La₃LuSe₄F₄ [Imm2] was studied in PET-MAD-S 1.6 (machine-learned potential), where its formation energy from the elements equals -3.2 eV/atom. K₂TeCl₄ [I4/mmm] was studied in LAK, where its formation energy from the elements equals -1.6 eV/atom. AgBGeO₄ [I4̄] was studied in r2SCAN+rVV10 (remark: doubtful: it includes the strain energy of another functional's geometry), where its formation energy from the elements equals -1.7 eV/atom. MgLaAgP₂ [P3m1] was studied in r2SCAN meta-GGA, where its formation energy from the elements equals -1.1 eV/atom. Within mBEEF, CuSi₂P₃ [Imm2] is found to have a formation energy from the elements of -0.2 eV/atom. Within DFT (PBEsol), CaSeO₄ (calcium selenate) [I4₁/a] is found to have a formation energy from the elements of -1.7 eV/atom. Measurements on CaSeO4 (phase not stated) find a formation enthalpy of -265.25 kcal/mol (298 K). KHg₂GaSe₄ [I4̄] was studied in HSE06 hybrid DFT, where its formation energy from the elements equals -0.6 eV/atom. Within DFT (PBEsol), Heusler Co₂MnGa is found to have a formation energy from the elements of -0.2 eV/atom. As measured, Co2MnGa (Fm-3m) has a formation enthalpy of -120 kJ/mol (powder, 298 K, high-temperature direct synthesis calorimetry). Ca2Pt3Zn [R-3m] was studied in r2SCAN+SOC, where its formation energy from the elements equals -1.0 eV/atom. SnGe₃Se₄ [P3m1] was studied in PET-OMat-S (machine-learned potential) (remark: doubtful: it includes the strain energy of another functional's geometry), where its formation energy from the elements equals -0.2 eV/atom. LaBiInS₄Cl [Cm] was studied in WC (remark: doubtful: it includes the strain energy of another functional's geometry), where its formation energy from the elements equals -1.2 eV/atom. Within DFT (PBEsol), KBr₂ [C2/m] is found to have a formation energy from the elements of -1.3 eV/atom. Zr3Sb2O3 [Cmcm] was studied in r2SCAN+D3(BJ)-ATM, where its formation energy from the elements equals -1.9 eV/atom. SrPbF₆ (strontium hexafluoroplumbate(IV)) [P312] was studied in MS2 (remark: doubtful: it includes the strain energy of another functional's geometry), where its formation energy from the elements equals -2.6 eV/atom. GaInNAs [Pmn21] was studied in r2SCAN meta-GGA, where its formation energy from the elements equals -0.3 eV/atom. BaLa₂Cd [P4mm] was studied in DFT (PBEsol), where its formation energy from the elements equals -0.1 eV/atom. Mg2AuInSe4 [Cm] was studied in r2SCAN meta-GGA, where its formation energy from the elements equals -0.9 eV/atom. VMoTaO₆ [P4₂nm] was studied in AM05 (remark: not the ground state; doubtful: it includes the strain energy of another functional's geometry), where its formation energy from the elements equals -2.3 eV/atom. Within DFT (PBEsol), CaCu₂C₂ [Fddd] is found to have a formation energy from the elements of 0.6 eV/atom. Within GAM, MgPbP₂ [I4̄2d] is found to have a formation energy from the elements of 0.2 eV/atom. Within DFT (PBEsol), Ag₄SiGeSe₆ [Cm] is found to have a formation energy from the elements of -0.2 eV/atom. Within HSE06 hybrid DFT, Al2B3As3Sb2 [Imm2] is found to have a formation energy from the elements of 0.1 eV/atom. Within SG4, CaIrGe3 [I4mm] is found to have a formation energy from the elements of -0.6 eV/atom. W₂TiSi₂C₅ [R3m] was studied in PET-MAD-S 1.6 (machine-learned potential), where its formation energy from the elements equals 0.1 eV/atom.